Calculated properties

Calculations on In3Ga3AlSb7 (R3m) with HSE06 hybrid DFT yield a theoretical electronic band gap of 0.35 eV. Calculations on orthorhombic TiRu (Cmmm) with HSE06 hybrid DFT (remark: doubtful: it includes the strain energy of another functional's geometry) yield a formation energy of -0.50 eV per atom. In the lab, TiRu (Pm-3m) shows a formation enthalpy of -0.7981 eV/atom (calorimetry). Calculations on Mg6SeTe5 (R3) with GGA-PBEsol yield a Θ<sub>D</sub> (elastic) of 186.1 K. With PET-OMat-S (machine-learned potential), we obtain for trigonal BaSrPd<sub>2</sub>P<sub>2</sub> (P-3m1) a single-crystal elastic constant C44 of 25.84 GPa, a Hill-averaged Poisson ratio of 0.329, a polycrystalline P-wave velocity of 4.203 km s⁻¹, a transverse elastic wave velocity in the polycrystal of 2.120 km s⁻¹ and a Θ<sub>D</sub> (elastic) of 246.6 K. With GGA-PBEsol, we obtain for orthorhombic LaAuSe<sub>2</sub> (Pnnm) a formation energy of -1.22 eV per atom. Calculations on rhombohedral Sc<sub>3</sub>GaAlN<sub>5</sub> (R3m) (-3% [0001] uniaxial strain) with HSEsol yield a theoretical electronic band gap of 3.64 eV. Calculations on trigonal Ga<sub>3</sub>AlP<sub>4</sub> (P3m1) with GGA-PBEsol yield an average volume per atom of 20.2 Å^3/atom. With MACE-MPA-0 (machine-learned potential), we obtain for trigonal YAlPAs (P3m1) (remark: without LO-TO splitting) an ω<sub>max</sub>(Γ) of 394 1/cm.